First-principles data

| Formula | Space group | System | Functional | Result | expt. |
|---|---|---|---|---|---|
| lanthanum niobate | No. 141 | - | r²SCAN | highest Γ-point phonon frequency without LO–TO splitting 876 cm-1; position of the strongest Raman peak between 120 and 400 cm⁻¹ 315 cm-1; dS/dΩ of the strongest Raman line within 120–400 cm⁻¹ 247.7 10⁻⁹ per cm and steradian; combined scattering efficiency of all Raman peaks from 120 to 400 cm⁻¹ (longitudinal optical phonons omitted) 469.4 10⁻⁹ per cm and steradian; peak area of the strongest Raman mode in the 120–400 cm⁻¹ region normalized to the area of the entire spectrum 30 % | LaNbO4 (monoclinic fergusonite, C2/c): highest zone-centre phonon = 803.4 cm⁻¹ (powder, 300 K, Raman spectroscopy) |
| BiY₂I | No. 123 | - | r²SCAN | formation energy -0.89 eV per atom | - |
| TlPtZrLi | No. 216 | - | r²SCAN, of the electrons alone, at long wavelengths | optical birefringence 0.000; index of refraction (n) 4.250 | - |
| AlGe₂Br₄F₃ | No. 187 | - | rev-vdW-DF2 | formation energy -1.50 eV per atom | - |
| NiCoScSi₂ | No. 119 | - | PBEsol | density 5.44 g cm⁻³; density of states at the Fermi energy 0.74 per eV per atom | - |
| MgLi₂H₄ | No. 139 | - | r²SCAN+rVV10 | formation energy -0.26 eV per atom | - |
| Os₂MgSi | No. 225 | - | PBEsol | cell volume per atom 13.3 Å^3/atom | - |
| Ru₂Y | No. 194 | - | PBE | density 9.01 g cm⁻³; energy relative to the most stable decomposition products -127 meV per atom; cohesive energy Ec 6.20 eV per atom; density of states at the Fermi energy 1.15 per eV per atom | - |
| half-Heusler yttrium platinum antimonide | - | - | HSE06 with spin-orbit coupling | valley splitting energy at the top of the valence band with the HSE06 hybrid functional 0.000 meV; margin of the split-off energy over the gap with the coupling in HSE06 0.20 eV | - |
| TaKN₂ | No. 122 | temperature: 300, bands: hse06, carriers: holes, doping: 19 | AMSET (r²SCAN's bands fitted to HSE06's, with spin-orbit coupling) | hole mobility at 300 K (AMSET) 17 cm²/Vs; AMSET hole mobility along the second-best axis at 300 K 19 cm²/Vs; relative contribution of polar optical phonons to hole scattering in the pure crystal at 300 K 93 %; Fröhlich scattering rate for holes in the pristine material at 300 K 90.1 per ps; AMSET-calculated mobility at 300 K for a hole concentration of 10¹⁹ cm⁻³ 19 cm²/Vs; AMSET-predicted p-type electrical conductivity at a carrier density of 10¹⁹ cm⁻³ and T = 300 K 30 S/cm | - |
| TaKTe₂ | No. 194 | temperature: 600, bands: hse06, doping: 20 | Boltzmann transport at a constant relaxation time (r²SCAN's bands fitted to HSE06's, with spin-orbit coupling) | Seebeck coefficient at 600 K and an electron concentration of 10²⁰ cm⁻³ in the constant relaxation time approximation -319 μV K⁻¹; n-type conductivity mass at 600 K and a doping level of 10²⁰ cm⁻³ 0.60 mₑ; complexity factor Nv*K* at an electron doping level of 10²⁰ cm⁻³ and T = 600 K 9.9; n-type PF_max (600 K, τ = 10 fs) 74.7 μW/(cm K²); n-type PF_max (best axis, 600 K, τ = 10 fs) 74.8 μW/(cm K²); n-type power factor anisotropy at 600 K (best-axis peak over worst-axis value at the same doping) 1.0 | - |
| cubic Sn₃Y | - | at: R | r²SCAN, harmonic | lowest optical phonon frequency ω_opt(Γ) in r2SCAN (< 0 if imaginary) 64 cm-1; frequency of the top phonon branch at Γ at the r2SCAN level, ignoring LO-TO splitting 147 cm-1; lowest r2SCAN phonon frequency at zone-boundary points q = G/2 (negative if imaginary) 5 cm-1; r²SCAN minimum phonon frequency (negative if imaginary, otherwise set to 0) 0 cm-1; max. phonon freq. (r2SCAN) 149 cm-1; r²SCAN mean phonon frequency 85 cm-1 | - |